Computed values

1. Zr3Al in P63/mmc, No. 194: DFT (r2SCAN) ΔHf -0.31 eV atom⁻¹
2. In2GaAlSb4 in Pm, -1.6% biaxial strain in the (100) plane: PET-OMAD-S (machine-learned potential) strain energy per atom 3.190 meV atom⁻¹, direction-averaged in-plane stress σip (positive for tension) -1.014 GPa
3. AlNbO4 in P-4m2: DFT (PBE) (remark: without LO-TO splitting) highest Γ-point phonon frequency 709 1/cm
4. BaCO3 (barium carbonate) in P63/mmc, No. 194: SevenNet-l3i5 (machine-learned potential) volume 15.1 Å^3/atom [experimental value: BaCO3 (Pnma): volume 15.19 Å³/atom (diffraction)]
5. AuCdSn2 in P-3m1, No. 164: vdW-DF-cx volume 25.2 Å^3/atom
6. Sn4SSeTe2, sheet: DFT-LDA (remark: doubtful) electron affinity 4.02 eV
7. HfGeSi4N8 in I-4, No. 82, +0.5% uniaxial strain along [001]: DFT (PBEsol) strain energy per atom 0.060 meV atom⁻¹, longitudinal stress in uniaxial tension (+) or compression (−) 0.448 GPa
8. rock salt rubidium hydride, +0.75% biaxial strain in the (001) plane: GW (G₀W₀@PBE) theoretical VBM–CBM gap 5.12 eV [experimental value: unstrained RbH (Fm-3m): optical gap 4.91 eV (at an unstated temperature, by optical transmission)]
9. InGaAl2P4 in R3m, No. 160, -1% biaxial strain in the (0001) plane: DFT (PBEsol) wavenumber of the lowest-lying optical phonon at the Brillouin zone centre (negative if imaginary) 50.61 1/cm
10. Mo2SSe3, nanosheet, +0.8% uniaxial strain along a shortest lattice vector: PET-OMat-S (machine-learned potential) strain energy per atom 0.592 meV atom⁻¹, in-plane uniaxial stress (+ tensile, − compressive) 0.758 N/m
11. ZnO in P63mc: SevenNet-l3i5 (machine-learned potential) c44 34.54 GPa, ν_VRH 0.367, longitudinal sound velocity vl (polycrystalline) 5.858 km/s, transverse elastic wave velocity in the polycrystal 2.688 km/s, Debye characteristic temperature from elastic data 389.7 K [experimental value: ZnO (ZnO structure, P63mc): transverse speed of sound 2.8 km/s (polycrystal); ZnO (wurtzite, P63mc): Poisson's ratio 0.35 (Voigt average from measured single-crystal stiffnesses), Debye temperature 415.8 K (single crystal, 293 K, from elastic constants, ultrasonic pulse); ZnO (zincite, P63mc): longitudinal speed of sound 6.4 km/s]
12. hexagonal cadmium sulfide: DFT (PBEsol) ρ_calc 4.855 g/cm^3, ⟨dNN⟩ 2.521 angstrom, lattice parameter a 4.124 angstrom, length of lattice vector c 6.710 angstrom, mean bond length between the Cd site and its 4 nearest neighbours 2.522 angstrom [experimental value: density 4.87 g/cm³, a = 4.135, c = 6.712 Å (298 K, powder X-ray diffraction)]